{"compound": "tin lead silicide (Sn2PbSi5)", "space_group": "No. 111", "method": "GFN1-xTB (tight binding)", "cell volume per atom [Å3/atom]": 26.7}
{"compound": "V2MoRu intermetallic", "space_group": "No. 225", "method": "DFT-LDA", "cell volume per atom [Å3/atom]": 13.2}
{"compound": "CdZn2SeTe2", "space_group": "No. 3", "method": "optB88-vdW", "cell volume per atom [Å3/atom]": 27.1}
{"compound": "geikielite (MgTiO3)", "space_group": "No. 148", "method": "WC", "cell volume per atom [Å3/atom]": 10.3, "measured": "volume = 10.25 Å³/atom (diffraction)"}
{"compound": "BaRu2AsP", "space_group": "No. 107", "method": "r2SCAN meta-GGA", "cell volume per atom [Å3/atom]": 20.7}
{"compound": "SrSnO3", "space_group": "Imma", "method": "DFT (PBEsol)", "cell volume per atom [Å3/atom]": 13.2, "measured": "SrSnO3 (Pnma): volume = 13.07 Å³/atom (diffraction)"}
{"compound": "InAl3N2As2", "space_group": "No. 156", "system": "under an applied pressure of 5 GPa", "method": "vdW-DF3-opt1", "cell volume per atom [Å3/atom]": 16.8}
{"compound": "Be4SO3", "space_group": "No. 38", "method": "r2SCAN+rVV10", "cell volume per atom [Å3/atom]": 8.8}
{"compound": "Sn5MgS4Te2", "space_group": "No. 156", "method": "HSE06 hybrid DFT", "cell volume per atom [Å3/atom]": 34.7}
{"compound": "AgBTeSe", "space_group": "I212121", "method": "SevenNet-l3i5 (machine-learned potential)", "cell volume per atom [Å3/atom]": 21.7}
{"compound": "Li3Cl2At", "space_group": "No. 44", "method": "HSE06 hybrid DFT", "cell volume per atom [Å3/atom]": 25.0}
{"compound": "lanthanum copper oxide (La2CuO2)", "space_group": "No. 139", "method": "SevenNet-l3i5 (machine-learned potential)", "cell volume per atom [Å3/atom]": 22.8}
{"compound": "face-centered cubic Ti", "method": "r2SCAN meta-GGA", "cell volume per atom [Å3/atom]": 17.3, "measured": "Ti (P63/mmc): volume = 17.64 Å³/atom (diffraction)"}
{"compound": "Ga2S2Te", "space_group": "I41md", "system": "+3% uniaxial strain along [100]", "method": "DFT (PBEsol)", "cell volume per atom [Å3/atom]": 25.7}
{"compound": "TaNb2IrNi2 intermetallic", "space_group": "No. 139", "method": "HISS", "cell volume per atom [Å3/atom]": 14.5}
{"compound": "Al2B2SbAs3", "space_group": "No. 8", "method": "DFT (PBEsol)", "cell volume per atom [Å3/atom]": 19.2}
{"compound": "In2GaNSb2", "space_group": "No. 156", "system": "+3% (11-20) biaxial strain", "method": "DFT (PBEsol)", "cell volume per atom [Å3/atom]": 26.4}
{"compound": "Au3NbSe3Te", "space_group": "R3m", "method": "MS1", "cell volume per atom [Å3/atom]": 27.7}
{"compound": "barium tin oxide (Ba2SnO4)", "space_group": "No. 55", "method": "r2SCAN-L", "cell volume per atom [Å3/atom]": 16.9, "measured": "Ba2SnO4 (I4/mmm): volume = 16.17 Å³/atom (diffraction)"}
{"compound": "cubic double perovskite Sr2IrNiO6", "method": "HSE06 hybrid DFT", "cell volume per atom [Å3/atom]": 12.1}
{"compound": "NiCuSn intermetallic", "space_group": "No. 139", "method": "DFT-LDA", "cell volume per atom [Å3/atom]": 13.9}
{"compound": "AlBP2", "space_group": "P3m1", "method": "r2SCAN meta-GGA", "cell volume per atom [Å3/atom]": 16.0}
{"compound": "cobalt aluminum germanide (Co2AlGe)", "space_group": "No. 123", "method": "DFT (PBEsol)", "cell volume per atom [Å3/atom]": 11.4}
{"compound": "cesium calcium iodide (Cs2CaI4)", "space_group": "No. 139", "system": "+0.8% (001) biaxial strain", "method": "DFT (PBEsol)", "cell volume per atom [Å3/atom]": 49.8}
{"compound": "GeSiC", "space_group": "No. 44", "method": "HSE12", "cell volume per atom [Å3/atom]": 14.1}
{"compound": "SrY2Al9 intermetallic", "space_group": "No. 166", "method": "r2SCAN meta-GGA", "cell volume per atom [Å3/atom]": 20.2}
{"compound": "barium strontium ruthenium selenide (Ba2SrRuSe6)", "space_group": "No. 148", "method": "HISS", "remark": "doubtful", "cell volume per atom [Å3/atom]": 29.5}
{"compound": "Y2CuIn intermetallic", "space_group": "No. 123", "method": "BEEF-vdW", "cell volume per atom [Å3/atom]": 24.2}
{"compound": "NaCuHgGeSSe3", "space_group": "No. 1", "method": "SevenNet-0 (machine-learned potential)", "cell volume per atom [Å3/atom]": 25.9}
{"compound": "hafnium zinc nitride (Hf2ZnN)", "space_group": "No. 166", "system": "+1.2% (0001) biaxial strain", "method": "MS-B86bl", "cell volume per atom [Å3/atom]": 15.5}
{"compound": "hafnium tantalum oxide (Hf3TaO)", "space_group": "No. 221", "system": "+4.5% uniaxial deformation along [110]", "method": "r2SCAN+SOC", "cell volume per atom [Å3/atom]": 17.8}
{"compound": "LaCuRhGe2", "space_group": "I-4m2", "method": "DFT (PBEsol)", "cell volume per atom [Å3/atom]": 18.1}